DFT results

Compound & Symmetry & Case & Functional & Result & experiment \\
\hline
CdP$_4$ & P2$_1$/c & - & r2SCAN-L & mean atomic volume 20.8 Å³/atom & volume = 20.67 Å³/atom (diffraction) \\
ZnAl$_2$O$_4$ spinel & - & - & PBE0 & elastic modulus C$_{33}$ 305 GPa; elastic modulus C$_{44}$ 151 GPa; elastic modulus C$_{66}$ 151 GPa & C44 = 139 GPa (spinel, single crystal, 298 K, Brillouin scattering) \\
CoBr$_2$ & P-3m1 & r2SCAN+U+rVV10 relaxed structure & r2SCAN+U+rVV10 with independent particles and HSE06's gap, at long wavelengths & optical index n 2.03; birefringence δ 0.0629 & - \\
MgS & F-43m & - & revPBE & formation energy -1.39 eV atom⁻¹ & MgS (rock-salt, Fm-3m): formation enthalpy = -351 kJ/mol (298 K) \\